DFT results

We ran PBEsol on a 2D sheet of GaTe (gallium telluride) (uniaxial strain of +3% in the sheet plane, transverse to the shortest primitive vector, no Poisson relaxation) and found that its EA is 3.9 eV.

We ran rSCAN on Cd2Cl6Hg (Immm) (remark: doubtful: it includes the strain energy of another functional's geometry) and found that its E_form is -1.0 eV per atom.

When a 2D sheet of MnI2 (manganese(II) iodide) (+2% uniaxial strain along the shortest lattice vector, other dimensions fixed) is calculated with PBEsol, the EA is 4.2 eV.

We ran PBEsol on Y2PCl3 (P4/mmm) (-3% biaxial strain in the (100) plane) and found that its electronic density of states near the Fermi level (within about 0.2 eV) is 0.226 states/eV per atom, its energy difference ΔE with respect to the unstrained lattice is 29.84 meV atom⁻¹ and its mean biaxial stress (tension positive) is -6.215 GPa.

When wurtzite magnesium oxide (P6_3mc) (ε_biax = +2% in the (11-20) plane) is calculated with PBE0@PBE, the theoretical bandgap energy is 5.8 eV. Experiment gives unstrained MgO (rock salt, Fm-3m) a band gap of 7.7 eV.

When CuAu-ordered GaAs0.5P0.5 (P-4m2) is calculated with HSE06+D3(BJ), the theoretical direct band gap is 2.010 eV. In experiments on GaAs0.5P0.5 (alloy, F-43m), the smallest direct gap is 2.04 eV (polycrystal, 1e+17 carriers per cm³, 300 K, electroreflectance).

We ran GFN1-xTB (tight binding) on As2Ga4InP3 (Cm) and found that its GH is 34.26 GPa, its Young's modulus (Voigt–Reuss–Hill average) is 87.74 GPa, its ν (Hill average) is 0.281, its empirical Vickers hardness estimate is 5.173 GPa, its longitudinal wave velocity of the polycrystalline aggregate is 4.981 km/s and its aggregate shear-wave velocity VS is 2.751 km/s.

We ran LDA on InPb2Se5Y (Cmc2_1) and found that its theoretical direct band gap is 1.304 eV.

When CrPO5 (P4/n) (on the lattice of MoPO5) is calculated with PBEsol, the electron band mass is 1.98 m_e.

When Ba2O6SnTi (P4/mmm) is calculated with PBE, the electron band mass is 0.67 m_e.

When cubic gallium nitride (under an applied pressure of 3 GPa) is calculated with MS2, the average volume per atom is 12 A^3/atom. In the lab, GaN (P63mc) at ambient pressure shows a volume of 11.52 Å³/atom (diffraction).

We ran PBEsol on Al2Cu2Ni (R3m) and found that its average volume per atom is 13 A^3/atom.